Simulation summary

Experiment gives MgIn2Te4 (β-Cu2HgI4 type, I-42m) a density of 5.39 g/cm³. Within r2SCAN+rVV10, MgIn2Te4 (space group I-4) is found to have a density of 5.15 g cm⁻³, an energy above the convex hull of competing phases of -11 meV per atom and a crystal binding energy relative to isolated atoms of 3.05 eV atom⁻¹. AgIn3Sb2Te2 (space group P-4m2) was studied in HSE06+D3, where its volume equals 32.9 Å³ per atom. Within DFT (r2SCAN), YGeH (space group Cmcm) is found to have an E_form of -0.81 eV atom⁻¹. Within DFT (r2SCAN), Hg4TeSe2S (space group I-42m) is found to have a density of 7.70 g cm⁻³, an energy above the convex hull of competing phases of 19 meV per atom, a crystal binding energy relative to isolated atoms of 1.73 eV atom⁻¹ and a density of states at the Fermi level of 0.01 per eV per atom. Within DFT (r2SCAN), beta-iron disilicide is found to have a r2SCAN Boltzmann-transport lattice thermal conductivity κ_l along the best-conducting direction at 300 K of 27.23 W/m·K and a r2SCAN lattice thermal conductivity for 50 nm grains normalized to the bulk value at 300 K of 49 %. Within Boltzmann equation in r2SCAN, Al5Sb3Te3 (space group Pmm2) is found to have a relative coherence contribution to the lattice thermal conductivity at 300 K (r2SCAN) of 0.63 %, a r2SCAN Boltzmann-transport lattice thermal conductivity anisotropy (highest/lowest direction) at 300 K of 2.46, a κ_lat along the lowest-conductivity axis (T = 300 K, BTE, r²SCAN) of 5.46 W/m·K, a mean phonon Γ/ω (r2SCAN, 300 K) of 0.4 % and a directionally averaged lattice thermal conductivity κ_L at 300 K from the r2SCAN phonon BTE of 8.72 W/m·K. ZnIn5O8 (space group F-43m) was studied in r2SCAN, from the optical spectrum, where its intraband plasma frequency equals 3.04 eV. Within PBEsol, with the gap widened to HSE06's, PtSnS (space group P2_13) is found to have a high-frequency dielectric constant with the band gap corrected to the HSE06 value of 18.1 and a total (electronic + ionic) dielectric constant with the gap shifted to that of HSE06 of 25.7. Within hybrid DFT (HSE06), NiHfF6 (space group Fm-3m) (remark: the magnetic order is undecided) is found to have a maximum atomic magnetic moment μ_max of 1.78 Bohr magnetons and a magnetization of 0.00 T. In the lab, YTaO4 (P2/c) shows a Young's modulus of 182 GPa (film, nanoindentation). M'-YTaO4 (space group P2/c) was studied in r2SCAN+rVV10, where its shear modulus of elasticity equals 79 GPa and its Young's modulus E equals 204 GPa. Within Boltzmann equation in r2SCAN+U, Mg4VO5 (space group I4/m) is found to have a proportion of κ_lat due to intermode phonon tunnelling at 300 K (Boltzmann transport, r²SCAN+U) of 1.61 % and a mean phonon Γ/ω at 300 K (r2SCAN+U BTE) of 0.67 %. Within strained cells' stresses (r2SCAN), La6UO12 (space group R-3) is found to have a longitudinal modulus M passed to AMSET of 198 GPa. Within DFT (r2SCAN), InAl(BO3)2 (space group R-3) is found to have a density of 4.73 g cm⁻³, an energy above the convex hull of competing phases of -7 meV per atom and a crystal binding energy relative to isolated atoms of 6.15 eV atom⁻¹. Within HSE06 with independent particles, Ag2HgSiTe4 (space group I-4) (wavelength: 248) is found to have a HSE06 absorption coefficient at 248 nm of 86.07 per μm and an ion-clamped IPA dielectric constant computed on HSE06 bands of 8.77. Within DFT (r2SCAN), La2Cu15Al2 (space group R-3m) is found to have a density of 7.82 g cm⁻³, an energy above the convex hull of competing phases of 48 meV per atom, a crystal binding energy relative to isolated atoms of 4.01 eV atom⁻¹ and a density of states at the Fermi level of 0.56 per eV per atom. Within r2SCAN+rVV10, the (102) surface plane of CsZn4P3 (space group P4/mmm) is found to have a surface energy γ of 0.52 J/m^2. Within r2SCAN+rVV10, ordered Cd0.5Zn0.5Te0.75S0.25 (space group C2) is found to have an E_form of -0.59 eV atom⁻¹. copper(II) chromate (space group P-1) was studied in r2SCAN+U, where its shear modulus of elasticity equals 27 GPa and its Young's modulus E equals 61 GPa. Within hybrid DFT (HSE06), Zn4Ta2O9 (space group P-3c1) is found to have a theoretical minimum vertical gap between the valence and conduction bands of 4.88 eV and a theoretical band gap with SOC of 4.77 eV. Within DFT (r2SCAN), Sc2InS (space group R-3m) is found to have a shear modulus of elasticity of 46 GPa and a Young's modulus E of 116 GPa. Within r2SCAN+rVV10, SrTeO4 (space group P21/c) is found to have a theoretical minimum vertical gap between the valence and conduction bands of 3.22 eV. Within DFT (r2SCAN), Ta3GaC2 (space group P6_3/mmc) is found to have an E_form of -0.63 eV atom⁻¹. Al4SnSb2Te (space group I-42m) (temperature: 300) was studied in Boltzmann equation in PBEsol, where its mean κ_L at 300 K (BTE, PBEsol) equals 19.84 W/m·K, its lattice thermal conductivity along the least conductive direction at 300 K (BTE, PBEsol) equals 18.26 W/m·K, its ratio of κ_ph in the most conductive direction to that in the least conductive (300 K, Boltzmann equation, PBEsol) equals 1.13, its mean relative phonon linewidth at 300 K (BTE, PBEsol) equals 0.65 % and its relative contribution of phonon coherences to the lattice thermal conductivity at 300 K (BTE, PBEsol) equals 0.80 %. AgGaCr4S8 (space group F-43m) was studied in hybrid DFT (HSE06), where its theoretical minimum vertical gap between the valence and conduction bands equals 1.81 eV. PrSmS3 (space group Pnma) was studied in r2SCAN+rVV10, where its E_form equals -2.43 eV atom⁻¹. half-Heusler MgNiSb was studied in DFT (r2SCAN), where its shear modulus of elasticity equals 51 GPa and its Young's modulus E equals 128 GPa. Within r2SCANh, Mg2CdS3 (space group P-3m1) is found to have a theoretical E_g of 2.90 eV. Experiment gives BaCdBi2 (I4/mmm) a density of 8.27 g/cm³ (SrZnBi2 type, single crystal, X-ray density, X-ray diffraction). Within DFT (r2SCAN), BaCdBi2 (space group I4/mmm) is found to have a density of 8.07 g cm⁻³, an energy above the convex hull of competing phases of -13 meV per atom, a crystal binding energy relative to isolated atoms of 2.58 eV atom⁻¹ and a density of states at the Fermi level of 0.15 per eV per atom. Zn2NiSeO6 (space group R3) was studied in r2SCAN+U, where its E_form equals -1.22 eV atom⁻¹. Within phonons alone in r2SCAN, at 300 K, ZrNbNi6 (space group P-6m2) is found to have an electron MFP at 300 K (r²SCAN, incl. SOC correction if any) of 9.2 nm and a phonon-limited electrical resistivity at 300 K of 33.20 μΩ-cm. SmTh3Sn12 (space group P4/mmm) was studied in DFT (r2SCAN), where its shear modulus of elasticity equals 27 GPa and its Young's modulus E equals 73 GPa. Experimentally, MgSiAs2 (I-42d) has a band gap of 1.83 eV. Within hybrid DFT (HSE06), chalcopyrite magnesium silicon arsenide (space group I-42d) is found to have a theoretical minimum vertical gap between the valence and conduction bands of 1.81 eV and a theoretical band gap with SOC of 1.76 eV.